compound & symmetry & case & theory & remark & atomic volume [Å³ per atom] & expt. \\
\hline
double perovskite strontium aluminum tantalate & - & - & AM05 & - & 12 & - \\
Cu$_2$InAlTe$_4$ & #82 & - & PET-OMat-S+D3(BJ) (machine-learned potential) & - & 28 & - \\
Sn$_3$Ge$_2$C & #119 & under uniaxial strain of +1% in the [001] direction & HSE12s & - & 24 & - \\
V4ZnAlN2 & P-6m2 & - & TM & doubtful: the cell isn't fully relaxed & 11 & - \\
sodium zirconium oxide (Na$_2$ZrO$_3$) & #15 & - & DFT-r2SCAN & - & 15 & - \\
Cs$_2$B$_2$ZrO$_6$ & #166 & - & MACE-MPA-0 (machine-learned potential) & - & 18 & - \\
Sr4Sn4AsP3 & Cm & - & MACE-MPA-0 (machine-learned potential) & - & 29 & - \\
BaNiZnBr$_6$ & #149 & - & DFT-HSE06 & - & 31 & - \\
CaAu$_2$Ge$_2$ & #139 & - & PBEsol+D3(BJ) & - & 19 & volume 20.08 Å³/atom (diffraction) \\
ZrSe & P4/nmm & - & DFT-PBEsol & - & 20 & - \\
Ba$_4$SbICl$_4$ & #8 & - & DFT-PBEsol & - & 37 & - \\
MgIn$_2$SnAs$_4$ & #121 & - & DFT-PBEsol & - & 28 & - \\
CdZnSe2 & P63mc & - & DFT-PBEsol & - & 25 & - \\
TaAu$_5$ & #12 & pressure: 12 GPa & DFT-HSE06 & - & 16 & - \\
MgCdO$_2$ & #160 & +1.2% (0001) biaxial strain & DFT-PBEsol & - & 14 & - \\
CuAgCdSiS$_2$Te$_2$ & #5 & - & PET-OMat-S (machine-learned potential) & - & 26 & - \\
LiBaSb & #194 & - & DFT-PBEsol & - & 31 & volume 31.22 Å³/atom (293 K, diffraction) \\
ruthenium tetraoxide (RuO$_4$) & #15 & pressure: 3 GPa & r2SCAN+D3(BJ)-ATM+SOC & - & 13 & - \\
CdHgZn$_3$Se$_5$ & #160 & - & DFT-PBEsol & - & 25 & - \\
InGa$_3$As$_4$ & #115 & - & DFT-r2SCAN & - & 24 & - \\
Ga2AlBP4 & P3m1 & -1.5% biaxial strain in the (10-10) plane & r2SCAN+rVV10+SOC & - & 18 & - \\
Ca$_3$ZnO$_4$ & #65 & - & DFT (LDA) & - & 12 & - \\
Y$_2$IrRh & #225 & - & DFT-PBEsol & - & 19 & - \\
BaHAt & #129 & - & SCAN+rVV10 & - & 30 & - \\